Within PBE, InNb6Si in Pm-3 is found to have a calculated bandgap energy of 0.00 eV.
Ti2CaBaO6 in P4/mmm was studied in HSE06, where its calculated bandgap energy equals 3.22 eV.
Within PBE, Sn3AlV12 in Pmmm ((100) biaxial strain, ε = +1.5%) is found to have a calculated bandgap energy of 0.00 eV.
Mn2SrBaO6 in P-6m2 (FM state) was studied in r2SCAN, where its calculated bandgap energy equals 1.20 eV.
Hf2ZrN4 in R3m was studied in PBE, where its calculated bandgap energy equals 0.77 eV.
Within PBE, MoW2N3 in R3 ((0001) biaxial strain, ε = -1.6%) is found to have a calculated bandgap energy of 0.00 eV.
SnHfO4 in P-4m2 (using the HfTiO4 cell parameters) was studied in AM05, where its calculated bandgap energy equals 2.04 eV.
SnTiCa2O6 in P4mm was studied in HSEsol, where its calculated bandgap energy equals 3.52 eV.
Ge8SSe7 in Pm (under +1.2% shear between [010] and [100]) was studied in rev-vdW-DF2, where its calculated bandgap energy equals 0.68 eV.
Within PBE+SOC, RuTi in P4/nmm is found to have a calculated bandgap energy of 0.00 eV. As measured, RuTi (B2, Pm-3m) has a band gap of 0 eV (a metal, no gap).
Within PW91, V2Ta Laves phase in Fd-3m is found to have a calculated bandgap energy of 0.00 eV. Experiment gives V2Ta (Fd-3m) a band gap of 0 eV (C-15, a metal, no gap).
PdAg2P2O7 in C2/c ((010) biaxial strain, ε = -2%) was studied in HSE06@PBE, where its calculated bandgap energy equals 3.06 eV.
Within HSE06, antifluorite magnesium germanide in Fm-3m (using the Mg2Si cell parameters) is found to have a calculated bandgap energy of 0.51 eV. Experimentally, unstrained Mg2Ge (Fm-3m) has a band gap of 0.57 eV (optical indirect gap).
Within HSE06@PBE, aluminium sulphide in Cc (using the Ga2S3 cell parameters) is found to have a calculated bandgap energy of 4.00 eV. Measurements on unstrained Al2S3 (α, P61) find a band gap of 4.1 eV (300 K).
alpha-tin was studied in PBEsol0, where its calculated bandgap energy equals 0.50 eV. When it is measured, the band gap is 0 eV (at an unstated temperature).
Within PBEsol, Ta2O5 in Cmmm is found to have a calculated bandgap energy of 2.10 eV. Experimentally, Ta2O5 (Amm2) has a band gap of 4.0 eV (powder, diffuse reflectance).
Within PBEsol, Cd4S3Se in Cm is found to have a calculated bandgap energy of 0.73 eV.
GaYO3 in C2/m was studied in LDA, where its calculated bandgap energy equals 3.33 eV.
Within PBE, t-zirconium oxide is found to have a calculated bandgap energy of 4.05 eV. In experiments on ZrO2 (P42/nmc), the band gap is 5.78 eV (tetragonal, direct).
Within PBEsol, AlPtMo6 in Pm-3 ((110) biaxial strain, ε = -1.6%) is found to have a calculated bandgap energy of 0.00 eV.
Within PBE, InAlAsSb in Pmm2 (using the AlInPSb cell parameters) is found to have a calculated bandgap energy of 0.21 eV.
cubic aluminum antimonide was studied in HSE06, where its calculated bandgap energy equals 1.77 eV. In experiments on it, the band gap is 1.65 eV (300 K).
Within r2SCAN, Hf2Nb3N5 in R-3m is found to have a calculated bandgap energy of 0.00 eV.
Within GW (G0W0@PBEsol), alpha-caesium lead iodide in Pm-3m is found to have a calculated bandgap energy of 2.22 eV.